compound, space group, case, experimental value, method, calculated smallest direct gap [eV]
Sb2S2Se, R-3m, at 3 GPa, "Sb2S2Se (alloy, Pnma): band gap = 1.42 eV (film, optical transmission)", HSE06+D3(BJ), 0.396
defect chalcopyrite cadmium aluminum selenide, -, constrained to the MgAl2Se4 lattice, "unstrained CdAl2Se4 (I-4): band gap = 3.08 eV (13 K, optical energy gap)", evGW0@r²SCAN, 3.704